Q: What does HSE06 give for Sr3GeTe in Pnma?
A: The computed smallest direct gap is 0.36 eV and the computed Eg^SOC is 0.35 eV.

Q: What does HSE06 give for SrLaAlGeO6 in R3?
A: The computed smallest direct gap is 5.25 eV and the computed Eg^SOC is 5.25 eV.

Q: What does HSE06 give for CsGaTe2 in I4/mcm?
A: The computed smallest direct gap is 2.19 eV and the computed Eg^SOC is 1.39 eV.

When Fe2O3 (R-3c) is measured, the smallest direct gap is 2.58 eV (corundum, photoelectrochemical spectral response) and the density is 5.26 g/cm³ (hematite, specific gravity).
Task: estimate the HSE06 result for alpha-diiron trioxide in R-3c.
Answer: computed smallest direct gap 3.44 eV, density ρ 5.28 g/cc and decomposition energy (negative if stable) -114 meV/atom

Q: What does HSE06 give for CdZnPBr in Pna21?
A: The computed smallest direct gap is 2.41 eV and the computed Eg^SOC is 2.39 eV.

Task: estimate the HSE06 result for BaSnGe in P3m1.
Answer: computed smallest direct gap 0.14 eV

Task: estimate the HSE06 result for CuAlPo2 in I-42d.
Answer: computed smallest direct gap 0.64 eV and computed Eg^SOC 0.00 eV

Q: What does HSE06 give for Ba3SnP3 in P21/c?
A: The computed smallest direct gap is 1.39 eV.

In experiments on GeS (Pnma), the smallest direct gap is 1.6 eV (single crystal, room-temperature absorption).
Task: estimate the HSE06 result for germanium(II) sulfide in P63mc.
Answer: computed smallest direct gap 0.78 eV

Task: estimate the HSE06 result for AgCu2SbS4 in I-4.
Answer: computed smallest direct gap 0.83 eV, computed Eg^SOC 0.82 eV, density ρ 4.75 g/cc and decomposition energy (negative if stable) 19 meV/atom

Task: estimate the HSE06 result for Ba3PtZrS6 in C2/c.
Answer: computed smallest direct gap 2.21 eV

Task: estimate the r2SCANh result for LaTaO4 in Pbca.
Answer: computed smallest direct gap 4.13 eV, computed Eg^SOC 4.12 eV, density ρ 7.70 g/cc and decomposition energy (negative if stable) 19 meV/atom

Task: estimate the HSE06 result for lanthanum pyrosilicate in P21/m.
Answer: computed smallest direct gap 6.69 eV

Q: What does HSE06 give for W7Te12S14 in P3?
A: The computed smallest direct gap is 1.20 eV and the computed Eg^SOC is 0.59 eV.

Q: What does HSE06 give for BaSrCaH4Cl2 in I4mm?
A: The computed smallest direct gap is 4.04 eV and the computed Eg^SOC is 3.46 eV.

Task: estimate the HSE06 result for TlInP2 in P-4m2.
Answer: computed smallest direct gap 0.43 eV

Q: What does HSE06 give for Cs8Ta5V3N16 in P-43m?
A: The computed smallest direct gap is 2.21 eV and the computed Eg^SOC is 2.15 eV.

Task: estimate the HSE06 result for Bi2Mg4O9 in P-3c1.
Answer: computed smallest direct gap 2.85 eV

Q: What does r2SCAN give for Ca2AlSbO6 in P21/c?
A: The computed smallest direct gap is 4.23 eV.

Task: estimate the HSE06 result for SbSe2 in C2/m.
Answer: computed smallest direct gap 1.29 eV

Task: estimate the HSE06 result for yttrium oxytungstate in P2/c.
Answer: computed smallest direct gap 4.89 eV

Task: estimate the HSE06 result for CuHgSiPS2 in C2/m.
Answer: computed smallest direct gap 0.92 eV, computed Eg^SOC 0.72 eV, density ρ 3.98 g/cc and decomposition energy (negative if stable) 138 meV/atom

Q: What does HSE06 give for Te2Se in P63mc?
A: The computed smallest direct gap is 0.85 eV.

Q: What does HSE06 give for LiCuAl2Se4 in P2221?
A: The computed smallest direct gap is 2.93 eV and the computed Eg^SOC is 2.89 eV.

Task: estimate the HSE06 result for Hg2SiTe4 in I-4.
Answer: computed smallest direct gap 1.26 eV and computed Eg^SOC 0.98 eV

Q: What does HSE06 give for hafnium titanate in P21/c?
A: The computed smallest direct gap is 4.56 eV.

Q: What does HSE06 give for B3AsP2 in Cc?
A: The computed smallest direct gap is 2.63 eV and the computed Eg^SOC is 1.85 eV.

Task: estimate the HSE06 result for MgZnS2 in P-4m2.
Answer: computed smallest direct gap 3.81 eV

Q: What does HSE06 give for Zn8P2SeS3Br2 in P-4?
A: The computed smallest direct gap is 2.70 eV and the computed Eg^SOC is 2.64 eV.

Task: estimate the r2SCAN result for Zr3SiO8 in I-42m.
Answer: computed smallest direct gap 4.68 eV

Q: What does HSE06 give for Ca4Ga6O12(O2) in R3m?
A: The computed smallest direct gap is 4.49 eV, the computed Eg^SOC is 4.45 eV, the density ρ is 3.55 g/cc and the decomposition energy (negative if stable) is 26 meV/atom.

Task: estimate the B3LYP result for Bi5AlTiSi5O21 in P1.
Answer: computed smallest direct gap 4.43 eV, density ρ 5.84 g/cc and decomposition energy (negative if stable) 57 meV/atom